CaYIr2Ga (space group Imm2, orthorhombic) was studied in HSE, where its volume equals 20.1 Å³ per atom.
Within MS1, MgBeZn2Se4 (space group P3m1, trigonal) is found to have a volume of 22.5 Å³ per atom.
Ti2Ni3 (space group C2/m, monoclinic) was studied in HSEsol (remark: doubtful: it relaxed to a cell whose proportions differ from the given one's by over 8%), where its volume equals 12.2 Å³ per atom.
Within PET-MAD-S 1.6 (machine-learned potential), ordered ZnSn0.5Ge0.5N2 (space group Pc, monoclinic) is found to have a volume of 12.4 Å³ per atom.
Fe3GaSi2 (space group P6/mmm, hexagonal) was studied in GGA-PBEsol, where its volume equals 13.1 Å³ per atom.
Within PET-MAD-S 1.6 (machine-learned potential), LuRhPtAu (space group Pmmm, orthorhombic) is found to have a volume of 16.8 Å³ per atom.
Be2Zn2TeS3 (space group Pm) was studied in SG4, where its volume equals 18.4 Å³ per atom.
Within HSE, α-CdSO4 is found to have a volume of 12.6 Å³ per atom. As measured, it has a volume of 12.12 Å³/atom (diffraction).
Within r2SCAN+D4, Ba2ZnH6 (space group P-3m1, trigonal) is found to have a volume of 13.1 Å³ per atom.
Within r2SCAN+D4, CuPS3 (space group P4_2/mnm, tetragonal) (+2.4% uniaxial strain along [001]) is found to have a volume of 20.4 Å³ per atom.
Within MACE-MPA-0+D3(BJ) (machine-learned potential), BaCaSe2 (space group P63/mmc) is found to have a volume of 30.4 Å³ per atom.
Within r²SCAN, Sr4ZrPb3O12 (space group P-1, triclinic) (+0.8% biaxial strain in the (010) plane) is found to have a volume of 14.6 Å³ per atom.
Within PET-MAD-S 1.6 (machine-learned potential), AgAuIn2Bi2 (space group F222, orthorhombic) is found to have a volume of 25.0 Å³ per atom.
ordered Zn0.5Hg0.5Te (space group P3m1, trigonal) (+3% biaxial strain in the (11-20) plane) was studied in WC, where its volume equals 32.9 Å³ per atom.
Within r²SCAN, ordered Cs0.5K0.5AgO2 (space group C2, monoclinic) (-1% biaxial strain in the (001) plane) is found to have a volume of 22.4 Å³ per atom.
Within GGA-PBEsol, zircon-type ScVO4 (at 2 GPa) is found to have a volume of 11.5 Å³ per atom. As measured, ScVO4 (I41/amd) at ambient pressure has a volume of 11.79 Å³/atom (296 K, diffraction).
Pb4CoCuAg2N2 (space group I4/mmm, tetragonal) was studied in HSE, where its volume equals 20.4 Å³ per atom.
Within GGA-PBEsol, c-BN (-1% uniaxial strain along [001]) is found to have a volume of 5.8 Å³ per atom. Measurements on unstrained BN (F-43m) find a volume of 5.91 Å³/atom (diffraction).
MoAl4 (space group I4/m) was studied in GGA-PBEsol, where its volume equals 15.1 Å³ per atom.
RbNa2TeF (space group P4/mmm, tetragonal) was studied in r²SCAN, where its volume equals 25.8 Å³ per atom.
Mg3SSe2 (space group Immm, orthorhombic) (at 10 GPa) was studied in r²SCAN, where its volume equals 17.4 Å³ per atom.
ordered Mg0.6Zn0.4O (space group I4/mmm, tetragonal) was studied in r²SCAN, where its volume equals 9.5 Å³ per atom.
Cd5ZnTeS3Se2 (space group Cm, monoclinic) was studied in HSE, where its volume equals 27.1 Å³ per atom.
Within r2SCAN+D3(BJ), MgSnO3 (space group P21/m) (-1.5% biaxial strain in the (001) plane) is found to have a volume of 13.3 Å³ per atom.
MgCu2SiSe4 (space group I-42m) was studied in BEEF-vdW, where its volume equals 23.1 Å³ per atom. Measurements on MgCu2SiSe4 (Pmn21) find a volume of 21.98 Å³/atom (293 K, diffraction).
Within GGA-PBEsol, MnFe2Pt3 (space group P4/mmm, tetragonal) (remark: not the ground state) is found to have a volume of 14.0 Å³ per atom.
Within HSE, CrP (space group I4_1md, tetragonal) is found to have a volume of 11.7 Å³ per atom. As measured, CrP (Pnma) has a volume of 12.47 Å³/atom (diffraction).
Within MS2, BaMgAlSn2 (space group I-4m2, tetragonal) is found to have a volume of 27.9 Å³ per atom.
Within MS-PBEl, TiCu3Zn4 (space group P4/mmm, tetragonal) is found to have a volume of 13.3 Å³ per atom.
ordered Mg0.5Cd0.25Zn0.25Te (space group Pmm2, orthorhombic) was studied in r²SCAN, where its volume equals 32.8 Å³ per atom.
LiYS2 (space group I41/amd) was studied in mBEEF, where its volume equals 20.6 Å³ per atom.
SrMg2N2 (space group P-3m1, trigonal) (+1% biaxial strain in the (0001) plane) was studied in PET-OMAD-S+D3(BJ) (machine-learned potential), where its volume equals 14.0 Å³ per atom.